How well do first-principles methods describe antiperovskite Sr3PbO (Pm-3m)?

Lattice constant a
- calculated, DFT (PBE): 5.203 Å
- calculated, DFT (PBEsol): 5.123 Å
- calculated, r2SCAN meta-GGA: 5.167 Å
- measured: 5.151 Å (cubic antiperovskite)
- measured: 5.15 Å (antiperovskite)

Volume
- calculated, r2SCAN+rVV10: 27.16 Å³/atom
- calculated, SOGGA11: 30.06 Å³/atom
- calculated, r2SCAN meta-GGA: 27.6 Å³/atom
- calculated, DFT-LDA: 25.79 Å³/atom
- calculated, DFT (PBE): 28.19 Å³/atom
- calculated, TM: 27.45 Å³/atom
- calculated, vdW-DF2: 29.47 Å³/atom
- calculated, DFT (PBEsol): 26.9 Å³/atom
- calculated, PBEsol+D3(BJ): 25.76 Å³/atom
- calculated, PBE+D3(BJ): 27.26 Å³/atom
- calculated, HSE06 hybrid DFT: 27.63 Å³/atom
- calculated, PET-MAD-S 1.6 (machine-learned potential): 27.6 Å³/atom
- calculated, vdW-DF-cx: 27 Å³/atom
- calculated, CHGNet 0.3.0 (machine-learned potential): 28.42 Å³/atom
- measured: 27.32 Å³/atom (diffraction)